(11-20)-oriented PbSnTe2 surface (R3m), thickness t = 4.4 Å by DFT (PBEsol) => computed bandgap energy 0.8 eV
(001)-oriented Pt4In surface (Imma), thickness t = 6.9 Å by r2SCAN+D3(BJ)-ATM+SOC => computed bandgap energy 0.0 eV
(100)-oriented CaGa2Al2 surface (P4/nmm), thickness t = 4.3 Å by r2SCAN meta-GGA => computed bandgap energy 0.0 eV
(10-10)-oriented Y3Pd2Sn3 surface (P-62m), thickness t = 13.1 Å by HSE06 hybrid DFT => computed bandgap energy 0.0 eV
(11-20)-oriented KPtO6I surface (P312), thickness t = 7.8 Å by DFT (PBEsol) => computed bandgap energy 0.4 eV
(10-10)-oriented In3P2As surface (P6_3mc), thickness t = 7.3 Å by DFT (PBEsol) => computed bandgap energy 1.0 eV
(100)-oriented MgCd2O3 surface (Cmc2_1), thickness t = 15.8 Å by HSE06 hybrid DFT => computed bandgap energy 2.3 eV
Li2O (P4_2/mnm) by HISS => computed bandgap energy 6.0 eV [expt.: Li2O (Fm-3m): optical gap 6.6 eV (optical absorption)]
Sc2Te3 (R-3c) by GW (G0W0 from r2SCAN) => computed bandgap energy 1.4 eV
CaSnO3 (Cmcm), (110) surface, 12.0 Å film by HSEsol => computed bandgap energy 3.2 eV [expt.: bulk CaSnO3 (Pnma): optical gap 4.44 eV (at an unstated temperature)]
(100)-oriented CsPO2H2 surface (Pnma), thickness t = 12.7 Å by HSE06 hybrid DFT => computed bandgap energy 6.0 eV
(11-20)-oriented LaTlSeTe surface (R3m), thickness t = 4.5 Å by DFT (PBEsol) => computed bandgap energy 2.1 eV
(010)-oriented VMo4 surface (C2/m), thickness t = 8.7 Å by DFT (PBEsol) => computed bandgap energy 0.0 eV
La2YIrO7 (Ama2) by HISS (remark: doubtful) => computed bandgap energy 1.5 eV
Mg8Ag6Sn, (10-11) slab, thickness: approx. 13 Å, indexing: ordered cell, substitution: Pd for outermost Ag by HSE06 hybrid DFT => computed bandgap energy 0.0 eV
(110)-oriented Ru2Co3Al5 surface (P4/mmm), thickness t = 8.2 Å by DFT (PBEsol) => computed bandgap energy 0.0 eV
(001)-oriented Pd6Au5In surface (Immm), thickness t = 18.7 Å by HSE06 hybrid DFT => computed bandgap energy 0.0 eV
SrFeRhAs2 (I-4m2) by PBEsol+DMFT => computed bandgap energy 0.0 eV
K2Na2HgAs2 (R-3m) by HISS => computed bandgap energy 1.5 eV
Fe2Pd2Ni5 (C2/m) by HSE06 hybrid DFT => computed bandgap energy 0.0 eV
La2GaN3 (C2/c), (001) surface, 11.9 Å film by HSE06 hybrid DFT => computed bandgap energy 2.6 eV
Pd5Sn, (110) slab, approximately 9 Å thick, {111} in cubic notation by HSEsol => computed bandgap energy 0.0 eV
(010)-oriented ordered PbS0.4Se0.2Te0.4 surface (Imm2), thickness t = 12.4 Å by mTASK => computed bandgap energy 2.2 eV
AlSn4, (001) slab, around 13 angstroms thick, outermost tin swapped out for lead by r2SCAN meta-GGA => computed bandgap energy 0.0 eV
(010)-oriented YZr2Ga surface (Cmcm), thickness t = 10.3 Å by r2SCAN meta-GGA => computed bandgap energy 0.0 eV
MnRu2Sn (Fm-3m), (110) surface, 8.7 Å film by r2SCAN+rVV10 (remark: not the ground state) => computed bandgap energy 0.0 eV
(110)-oriented Hf3Si surface (I-4), thickness t = 7.6 Å by r2SCAN meta-GGA => computed bandgap energy 0.0 eV
Mg2AgAlSe4 (I-42m) by DFT (PBEsol) => computed bandgap energy 1.7 eV
ordered PtS0.75Se1.25 (Cm), ultrathin sheet, 1-layer slab by HISS => computed bandgap energy 2.4 eV
Cs2TcBr4I2 (I4/mmm), (100) surface, 7.8 Å film by HISS => computed bandgap energy 0.0 eV
Ge4Se3Te (P21/m), sheet, 1 layer by mBEEF => computed bandgap energy 1.4 eV
ordered FrNa0.25Li0.75Te (I-42m) by r2SCAN meta-GGA => computed bandgap energy 2.3 eV